Calculated properties

| compound | symmetry | case | lab value | theory | remark | result |
|---|---|---|---|---|---|---|
| SbSeBr (antimony selenide bromide) | Pnma | - | band gap 1.84 eV (SbSI type) | GW (G₀W₀@PBE) | doubtful: the step to a band edge, which was taken from another method's bands, may not hold here | calculated VBM–CBM gap 1.85 eV |
| Ni₂Th | Fd3̄m | - | Ni2Th (P6/mmm): volume 17.47 Å³/atom (diffraction) | LDA | - | volume per atom 15.3 Å³ per atom |
| Cr2SiO4 | Fddd | +1.5% uniaxial strain along [001] | - | LDA | - | calculated Eg (direct) 1.484 eV |
| α-CsCl | Pm-3m | -0.75% biaxial strain in the (001) plane | unstrained CsCl (Pm-3m): electronic permittivity 2.6 (table mostly at 300 K), refractive index 1.642 (at 589 nm, 8-coordinate polymorph) | PBE | - | average high-frequency dielectric constant 2.766; directionally averaged long-wavelength refractive index 1.663; birefringence n∥ − n⊥ relative to the optic axis 0.002 |
| corundum-type gallium sesquioxide | - | - | Ga2O3 (C2/m): formation enthalpy -1079.5 kJ/mol, or -2.2377 eV/atom | MS2 | doubtful: it includes the strain energy of another functional's geometry | heat of formation -1.88 eV/atom |
| beta-Si3N4 | P63/m | - | - | PBE | - | lowest ω_opt(Γ) (< 0 if imaginary) 176.8 1/cm |
| caesium silver bismuth chloride double perovskite | Fm3̄m | -2.4% (111) biaxial strain | - | GLLB-SC | - | hole conductivity effective mass (directional harmonic mean) 0.461 m0 |
| C₃HfV₄ | P6₃/mmc | uniaxial strain ∥ [0001]: -2% | - | PET-MAD-S 1.6 (machine-learned potential) | - | volume per atom 11.1 Å³ per atom |